Task: estimate the revTPSS result for Al2B3N4P (space group Imm2) (+3.38% shear strain between [001] and [100]).
Answer: calculated minimum direct energy gap 0.941 eV

Q: What does DFT (LDA) give for NbVS4 (space group P-6m2)?
A: The magnetization M is 0.1 Bohr magnetons per atom.

Task: estimate the GFN1-xTB (tight binding) result for NbMo3S8 (space group Imm2) (ε_[100] = -2.4%, uniaxial).
Answer: electronic DOS in a window of about ±0.4 eV centered on the Fermi energy 0.303 states/eV per atom, energy difference ΔE with respect to the unstrained lattice 4.055 meV/atom and uniaxial stress σ (positive in tension) -3.435 GPa

Task: estimate the rSCAN result for YSi2 (space group P6/mmm).
Answer: mean atomic volume 19 Å3/atom
In experiments on it, the volume is 17.53 Å³/atom (diffraction).